Simulation summary

- Cs2SCl2Br4 in #139: r2SCAN (remark: doubtful) hole mass (harmonic mean over directions) 1.108 m_e
- HfRuBr6 in P-31m: TASK (remark: doubtful) hole mass (harmonic mean over directions) 6.771 m_e
- HgPb3Te4 in #1: r2SCAN (remark: doubtful) hole mass (harmonic mean over directions) 0.190 m_e
- ordered Ge0.5Sn0.5SSe in #8: rVV10 (remark: doubtful: the gap is so narrow that the bands may be inverted) hole mass (harmonic mean over directions) 0.733 m_e
- TaTl2KSe4 in #121: r2SCAN hole mass (harmonic mean over directions) 0.597 m_e, shear modulus (Hill average) 5.52 GPa, Young's modulus (Hill average) 15.18 GPa, elastic constant C11 49.29 GPa, elastic constant C12 8.72 GPa
- CuMnO2 in P-1, +2% biaxial strain in the (001) plane: r2SCAN hole mass (harmonic mean over directions) 2.060 m_e, largest spin moment on one atom 3.727 μB, mean in-plane stress, positive in tension 3.932 GPa; vs expt.: unstrained CuMnO2 (triclinic low-temperature crednerite (C-1 setting), P-1): ordered moment 3.03 μB (for Mn, 4 K, neutron powder diffraction)
- Na2InBS4 in I-4: PBEsol hole mass (harmonic mean over directions) 0.565 m_e
- NdHI2 in #160: rVV10 (remark: not the ground state; doubtful) hole mass (harmonic mean over directions) 4.519 m_e
- C8H10 in #14, at 4 gigapascals: rVV10 (remark: doubtful) hole mass (harmonic mean over directions) 3.433 m_e
- MnH12TeO9 in #146, at 3 gigapascals: PBEsol (remark: doubtful) hole mass (harmonic mean over directions) 8.008 m_e
- YLaMgO4 in #39: PBEsol (remark: doubtful) hole mass (harmonic mean over directions) 1.793 m_e
- ordered Cd0.2Mg0.8Se0.6Te0.4 in #8: r2SCAN hole mass (harmonic mean over directions) 0.599 m_e, shear modulus (Hill average) 15.73 GPa, Young's modulus (Hill average) 42.21 GPa, Poisson's ratio (Hill average) 0.342, longitudinal speed of sound in a polycrystal 4.063 km/s
- Pb5MgSe2Te4 in #156: PBEsol hole mass (harmonic mean over directions) 0.218 m_e
- ordered Ba0.5Sr0.5Nb2O6 in #10: BEEF-vdW (remark: doubtful) hole mass (harmonic mean over directions) 1.866 m_e
- AuAlSnSe4 in I-4: r2SCAN hole mass (harmonic mean over directions) 0.297 m_e, shear modulus (Hill average) 13.54 GPa, Young's modulus (Hill average) 36.02 GPa, elastic constant C11 48.94 GPa, elastic constant C12 22.74 GPa
- K2NiF4-type Ca2GeO4: r2SCAN hole mass (harmonic mean over directions) 1.284 m_e, median energy of the optical transitions 9.858 eV
- NbSn2Al3Ca3O14 in #150: HSE06 (remark: doubtful) hole mass (harmonic mean over directions) 2.532 m_e
- Se3Te2 in #9, (001) plane strained biaxially by +2.4%: r2SCAN+D3(BJ) hole mass (harmonic mean over directions) 0.821 m_e
- C4H6 in #12, (001) plane strained biaxially by -1.5%: HISS (remark: doubtful) hole mass (harmonic mean over directions) 1.190 m_e
- CsSe3 in #2, +2.4% strain along the [001] axis, no transverse cell relaxation: LDA hole mass (harmonic mean over directions) 2.452 m_e
- CdBa2N2 in #139, [110] axis strained uniaxially by +1%: GLLB-SC (remark: doubtful) hole mass (harmonic mean over directions) 0.815 m_e
- Ti3Bi4O12 in #139: rev-vdW-DF2 hole mass (harmonic mean over directions) 1.563 m_e
- ICl3 in #2, at 1.5 gigapascals: r2SCAN+D3(BJ) hole mass (harmonic mean over directions) 1.989 m_e
- CsRbK2Sr4Bi4 in I4mm, +1.6% biaxial strain in the (001) plane, other dimensions held: GLLB-SC hole mass (harmonic mean over directions) 1.049 m_e